When BaAg2Zn3 [P6/mmm] is calculated with r²SCAN, the calculated energy gap is 0.0 eV.

Experiment gives BaAg2SnS4 (I222) a band gap of 1.77 eV (powder, UV-Vis-NIR diffuse reflectance) and a density of 4.994 g/cm³ (orthorhombic, directly measured density). We ran HSE06 on BaAg2SnS4 [#23] and found that its calculated E_g^dir is 2.10 eV, its bandgap calculated with spin–orbit coupling (SOC) is 1.42 eV, its ρ_calc is 4.86 g/cm³ and its energy relative to competing phases is -48 meV/atom.

When BiPtSe [#198] is calculated with RPBE (remark: on (100)), the RPBE electric double-layer capacitance is 15.0 μF/cm² and the RPBE potential of zero charge U_PZC is -0.41 V.

When the (107) surface plane of Zr3Ag4 [#139] is calculated with r²SCAN, the surface energy σ is 1.6 J m-2.

We ran r²SCAN on Zr3PbO [#63] and found that its crystal elongation from the Wulff construction is 1.21, its flatness of the Wulff construction is 1.08, its fractional area of the dominant set of symmetry-equivalent faces on the Wulff polyhedron is 45 %, its area-weighted mean surface energy from the Wulff construction is 1.181 J m-2, its formation energy at a particle size of 5 nm is -1.074 eV atom⁻¹ and its sphericity (Wulff construction) is 0.92.

When the (001) surface plane of t-BaSnF4 is calculated with r2SCAN+rVV10, the surface energy σ is 0.2 J m-2.

When RbInTe2 [#140] is calculated with HSE06+D3, the calculated E_g^dir is 2.21 eV, the bandgap calculated with spin–orbit coupling (SOC) is 1.57 eV, the ρ_calc is 5.61 g/cm³ and the energy relative to competing phases is -100 meV/atom.

We ran r²SCAN on Zr4N3 [#12] and found that its shear modulus is 111 GPa and its Young's modulus is 284 GPa.

We ran r²SCAN on BaPd2In [#62] and found that its formation energy per atom is -0.7 eV atom⁻¹.

When Ni2(TeO3)Cl2 [P21/m] is calculated with r2SCAN+U+rVV10, the maximum local magnetic moment is 1.67 μB, the μ_0M is 0.00 T and the energy of the lowest non-ferromagnetic order relative to the ferromagnetic state is -15 meV per magnetic atom.

When Zn3Mo2O9 [#11] is calculated with r²SCAN, the ρ_calc is 4.31 g/cm³, the energy relative to competing phases is 8 meV/atom and the cohesive energy is 4.87 eV atom⁻¹.

We ran r²SCAN on Cs4Ca3F10 [#139] and found that its bulk modulus B is 46 GPa.

We ran the study of a defect (r2SCAN, against HSE06's band edges) on the hydrogen interstitial in Fe3Al2Si3 [#2] and found that its E_f(defect) at E_F = (E_V + E_C)/2 for the most favorable chemical potentials is 1.45 eV.

When the (111) surface of Zr6In2N [Fm-3m] is calculated with r²SCAN, the surface energy σ is 1.5 J m-2.

We ran r²SCAN on Sc3MnC4 [#71] and found that its ρ_calc is 4.33 g/cm³, its energy relative to competing phases is -32 meV/atom, its cohesive energy is 6.27 eV atom⁻¹ and its DOS at E_F is 0.24 per eV per atom.

We ran PBEsol on Li5As4 [#12] and found that its magnetic moment is 0.0 μ_B/atom.

When Ta4Fe4Si7 [#139] is calculated with r²SCAN, the ρ_calc is 9.69 g/cm³, the energy relative to competing phases is -8 meV/atom, the cohesive energy is 6.02 eV atom⁻¹ and the DOS at E_F is 0.45 per eV per atom.

We ran HSE06 on Ag2CdSnTe4 [I-4] and found that its calculated energy gap is 0.8 eV.

We ran HSE06 on Y2Ti3O9 [#62] and found that its calculated E_g^dir is 4.25 eV.

We ran r2SCAN+D4 on rhombohedral Sb2Se3 and found that its crystal elongation from the Wulff construction is 1, its flatness of the Wulff construction is 1.9, its fractional area of the dominant set of symmetry-equivalent faces on the Wulff polyhedron is 38 %, its area-weighted mean surface energy from the Wulff construction is 0.21 J m-2, its formation energy at a particle size of 5 nm is -0.218 eV atom⁻¹ and its sphericity (Wulff construction) is 0.87.

When the (001) surface plane of Ac2SnTe [#141] is calculated with r2SCAN+rVV10, the workfunction is 3.4 eV.

We ran r²SCAN on the (010) surface plane of SrNiAl2 [#63] (treated as non-magnetic) and found that its surface energy σ is 0.8 J m-2.

When Sr16Y7AlTa8O48 [#87] is calculated with r²SCAN, the magnetic moment is 0.0 μ_B/atom.

When the (001) surface plane of AgIn3Sb2Te2 [#35] is calculated with r2SCAN+rVV10, the surface energy σ is 0.5 J m-2.